Computed values

We ran r²SCAN+rVV10 on triclinic AgMgBe2AlTe5 in P1 and found that its net magnetic moment is 0.00 μB per atom.
When tetragonal silicon ditelluride in I-42d is calculated with r²SCAN, the formation energy is -0.10 eV per atom.
We ran r²SCAN on the monoclinic TlGa3O6(0 1 0) surface in Cm and found that its surface energy is 1.15 J/m².
We ran r²SCAN on SrPbAl4O8 in Pmn21 and found that its net magnetic moment is 0.00 μB per atom.
We ran r²SCAN+rVV10 on monoclinic BeGa2GeN4 in Pc and found that its shear modulus is 132 GPa and its Young's modulus is 327 GPa.
We ran r²SCAN on tetragonal ZnScSe in P4/nmm and found that its width of the clear window above the lowest plasmon is 0.00 eV, its width of the hyperbolic range of photon energy is 0.00 eV, its chroma C* is 13, its lightness L* is 61, its redness a* is 8 and its yellowness b* is -10.
When rhombohedral AuIn3Te5 in R3 is calculated with r²SCAN+rVV10, the bulk modulus is 19 GPa.
When monoclinic BaSrPH in P2_1/c is calculated with an optimally tuned hybrid (PBE-based), the tuned share of exact exchange at short range is 21.9 % and the spread of the Wannier function that it's tuned on is 5.39 Å².
We ran r²SCAN+U on tetragonal Ge2VO6 in P4_2/mnm and found that its density is 5.69 g/cm³ and its energy above competing phases is -5 meV/atom.
When rhombohedral CuMoO2 in R-3m (temperature: 300) is calculated with Boltzmann equation in PET-OMat, on a structure that the potential relaxed and DFT didn't, the lattice thermal conductivity in its best direction at 300 K by the Boltzmann equation in a learned potential is 24.57 W/(m K), the lattice thermal conductivity in its worst direction at 300 K by the Boltzmann equation in a learned potential is 20.74 W/(m K), the ratio of the best direction's lattice thermal conductivity to the worst's at 300 K by the Boltzmann equation in a learned potential is 1.18, the mean lattice thermal conductivity with one isotope of each element at 300 K by the Boltzmann equation in a learned potential is 23.35 W/(m K), the share of the lattice thermal conductivity that is tunnelling between modes at 300 K by the Boltzmann equation in a learned potential is 0.31 % and the share of the heat-carrying phonons' scattering that is by four-phonon collisions at 300 K by the Boltzmann equation in a learned potential is 14.7 %.
When the trigonal trifluorosulfonium tetrafluoroborate(11-20) surface in P-3 is calculated with r²SCAN+rVV10, the surface energy is 0.07 J/m².
We ran r²SCAN+rVV10 on LiMg11HgAu5Al6O24 in P-1 and found that its calculated band gap is 1.84 eV.
We ran r²SCAN+rVV10 on cubic NiCuAl2 in Fm-3m and found that its density is 6.01 g/cm³, its energy above competing phases is 19 meV/atom, its cohesive energy is 4.59 eV/atom and its states at Fermi level is 0.22 per eV per atom.
When Zr6N5 in C2/m (spin-orbit: if heavy) is calculated with isotropic Eliashberg theory in r²SCAN, the superconducting temperature by isotropic Eliashberg theory is 5.2 K.
When BeTe (F-43m) is measured, the highest zone-centre phonon is 461 cm⁻¹ (film, Raman scattering). We ran HSE06 on wurtzite beryllium telluride and found that its highest vibration at Γ, without the longitudinal shift, in HSE06 is 512 cm⁻¹, its scattering efficiency of the strongest Raman line above 50 cm⁻¹ in HSE06 is 245.4 10⁻⁹ per cm and steradian, its scattering efficiency of all the Raman lines above 50 cm⁻¹, longitudinal ones aside, in HSE06 is 641.3 10⁻⁹ per cm and steradian and its share of the strongest Raman line in the spectrum's area, in HSE06 is 38 %.
When CoFe2Te3 in Pmmn is calculated with r²SCAN, the net magnetic moment is 0.00 μB per atom.